Simulation summary

* NaCl-type CaS, -1.5% biaxial strain in the (001) plane: DFT-PBEsol Hill-averaged Poisson ratio 0.233, polycrystalline longitudinal elastic wave velocity v_l 6.808 km s⁻¹, v_t (polycrystal) 4.017 km s⁻¹, Debye temperature from elastic constants 474.6 K
* WRu₂Al (space group Fm3̄m): DFT (LDA) Hill-averaged Poisson ratio 0.397
* Ta₃InC (space group Pm3̄m): rev-vdW-DF2 Hill-averaged Poisson ratio 0.494, polycrystalline longitudinal elastic wave velocity v_l 3.881 km s⁻¹, v_t (polycrystal) 0.435 km s⁻¹, Debye temperature from elastic constants 58.47 K
* zinc-blende ZnS (space group F-43m): AM05 Hill-averaged Poisson ratio 0.298, polycrystalline longitudinal elastic wave velocity v_l 5.417 km s⁻¹, v_t (polycrystal) 2.905 km s⁻¹, Debye temperature from elastic constants 359.5 K [measured: Poisson's ratio 0.29 (sphalerite, CVD material), longitudinal speed of sound 5.51 km/s (β), transverse speed of sound 2.776 km/s (295 K, Voigt-Reuss-Hill average of measured elastic constants), Debye temperature 300 K (zincblende, 300 K)]
* antifluorite K₂Se: DFT-PBEsol Hill-averaged Poisson ratio 0.285, polycrystalline longitudinal elastic wave velocity v_l 3.516 km s⁻¹, v_t (polycrystal) 1.928 km s⁻¹, Debye temperature from elastic constants 192.3 K
* LiF (space group Fm-3m), at 10 GPa: DFT-PBEsol Hill-averaged Poisson ratio 0.235, polycrystalline longitudinal elastic wave velocity v_l 8.445 km s⁻¹, v_t (polycrystal) 4.970 km s⁻¹, Debye temperature from elastic constants 849.0 K [measured: LiF (Fm-3m) at ambient pressure: Poisson's ratio 0.225, longitudinal speed of sound 7.2 km/s (298 K), Debye temperature 732 K (calorimetric, low-temperature specific heat); LiF (rock salt, Fm-3m) at ambient pressure: transverse speed of sound 4.308 km/s (298 K, adiabatic, Hill average from single-crystal constants, ultrasonic pulse)]
* HfZn₃ (space group Fm3̄m): DFT-r2SCAN Hill-averaged Poisson ratio 0.365, polycrystalline longitudinal elastic wave velocity v_l 3.959 km s⁻¹, v_t (polycrystal) 1.827 km s⁻¹, Debye temperature from elastic constants 244.7 K
* BaS (space group Fm3̄m), on the lattice of SrS: DFT-PBE Hill-averaged Poisson ratio 0.344
* iron pyrite (FeS₂): DFT-PBEsol Hill-averaged Poisson ratio 0.175, polycrystalline longitudinal elastic wave velocity v_l 8.554 km s⁻¹, v_t (polycrystal) 5.369 km s⁻¹, Debye temperature from elastic constants 756.2 K [measured: Poisson's ratio 0.15 (pyrite, isotropic polycrystalline average), longitudinal speed of sound 8.1 km/s (pyrite, isotropic polycrystalline average), transverse speed of sound 5.01 km/s (from the shear modulus and density), Debye temperature 645 K (pyrite, calorimetric)]
* wurtzite BP (space group P6₃mc), +0.8% biaxial strain in the (11-20) plane: DFT-PBEsol Hill-averaged Poisson ratio 0.125, polycrystalline longitudinal elastic wave velocity v_l 11.25 km s⁻¹, v_t (polycrystal) 7.365 km s⁻¹, Debye temperature from elastic constants 1058 K [measured: unstrained BP (F-43m): Poisson's ratio 0.19, Debye temperature 985 K]
* antiperovskite Sr3NSb (space group Pm-3m): DFT-PBEsol Hill-averaged Poisson ratio 0.178, polycrystalline longitudinal elastic wave velocity v_l 4.654 km s⁻¹, v_t (polycrystal) 2.913 km s⁻¹, Debye temperature from elastic constants 317.7 K
* cubic CdF₂: PET-OMAD-S (machine-learned potential) Hill-averaged Poisson ratio 0.377, polycrystalline longitudinal elastic wave velocity v_l 4.748 km s⁻¹, v_t (polycrystal) 2.111 km s⁻¹, Debye temperature from elastic constants 301.2 K [measured: Poisson's ratio 0.36 (fluorite, 295 K, Hill average of single-crystal constants, ultrasonic pulse), longitudinal speed of sound 4.829 km/s (fluorite, 295 K, Hill average of single-crystal constants, ultrasonic pulse), transverse speed of sound 2.274 km/s (fluorite, 295 K, Hill average of single-crystal constants, ultrasonic pulse), Debye temperature 321.9 K (fluorite, 295 K, from elastic constants, Hill average of single-crystal constants, ultrasonic pulse)]
* rock-salt YAs (space group Fm-3m): DFT-r2SCAN Hill-averaged Poisson ratio 0.215, polycrystalline longitudinal elastic wave velocity v_l 5.362 km s⁻¹, v_t (polycrystal) 3.230 km s⁻¹, Debye temperature from elastic constants 365.1 K
* B3 BeSe: DFT (LDA) Hill-averaged Poisson ratio 0.226, polycrystalline longitudinal elastic wave velocity v_l 5.986 km s⁻¹, v_t (polycrystal) 3.562 km s⁻¹, Debye temperature from elastic constants 461.1 K
* Na2O (space group Fm-3m): DFT-PBEsol Hill-averaged Poisson ratio 0.231, polycrystalline longitudinal elastic wave velocity v_l 6.134 km s⁻¹, v_t (polycrystal) 3.626 km s⁻¹, Debye temperature from elastic constants 494.3 K
* rock-salt CaSe (space group Fm-3m): DFT (LDA) Hill-averaged Poisson ratio 0.230, polycrystalline longitudinal elastic wave velocity v_l 5.151 km s⁻¹, v_t (polycrystal) 3.050 km s⁻¹, Debye temperature from elastic constants 347.3 K